Simulation summary

| formula | symmetry | case | method | remark | result | experimental value |
|---|---|---|---|---|---|---|
| Sr4PbS5 | I4/m | (110) surface plane, 13.3 Å slab | r2SCAN | - | ionization potential (IP) 4.09 eV | - |
| La3InGe | Fmmm | - | r2SCAN | - | volume 30.0 Å³/atom | - |
| Ag11CuSn3Sb | Pmm2 | V_Ag (q = 0) center (site 6 of 6), supercell of 32 atoms | r2SCAN | - | electronic density of states near the Fermi level (within about 0.4 eV) 0.275 states/eV per atom | - |
| Ba2H3I | P-3m1 | Sr_Ba center, 5.56% Sr-doped | HSE06 | - | cell parameter a 4.485 Å; unit-cell parameter c 8.073 Å; average distance from the impurity site to the 4 nearest atoms 2.474 Å; volumetric strain based on volume per atom -0.850 % | - |
| K2CuBrCl6 | I4/mmm | - | MACE-MPA-0 (machine-learned potential) | - | ΔHf -1.07 eV atom⁻¹ | - |
| Sr2AlGeP | P2_1/m | (010) surface plane, 12.7 Å slab | HSE06 | - | calculated energy band gap 0.80 eV | - |
| Nb2Co2Al | C2/m | - | HSE06 | - | electronic density of states near the Fermi level (within about 0.4 eV) 0.623 states/eV per atom | - |
| MoPt2Se2S3Te | P1 | - | r2SCAN+rVV10 | - | mean bond length at the S site for 3-fold coordination 2.427 Å | - |
| RbKMgSnTe4 | I222 | - | SCAN | - | orientationally averaged effective hole mass (harmonic average) 0.700 m_0 | - |
| beta-copper pyrovanadate | - | - | HSE06 | not the ground state | calculated energy band gap 3.10 eV | band gap 2.22 eV (powder, diffuse reflectance) |
| WMoS3Se | Cm | 2D sheet, 3-layer-thick film | r2SCAN+D3(BJ) | - | average nearest-neighbour interatomic distance 2.421 Å; geometric thickness (center to center of the outermost atoms) 15.89 Å; average spacing between adjacent layers 6.309 Å | - |
| Y2Ni4CuAs3 | P-4m2 | V_Ni (q = 0) center (site 2 of 3), 30 atoms per supercell, pure elements as reference | r2SCAN+rVV10 | - | defect formation energy 0.56 eV | - |
| Hg3SSe2 | Cc | (010) surface plane, 19.3 Å slab | HSEsol | - | calculated energy band gap 0.57 eV | - |
| RbAuSeS2 | C2/c | (100) surface plane, 9.1 Å slab | sX-LDA | doubtful: the cells may differ in a second way, such as a distortion that only some of them made, so their differences needn't come from the stated change | electron affinity χ 3.23 eV | - |
| Cu3GaAl2Se6 | C2 | P_Se center (site 4 of 6), substitution level 1/12 | PET-OMAD-S (machine-learned potential) | - | ΔE_sub 0.73 eV | - |
| Zr2TiS3Se3 | - | Sn_Zr center (next to 3 S and 3 Se) in a sheet, substitution level 1/6 | PBEsol | doubtful | electron affinity χ 5.86 eV | - |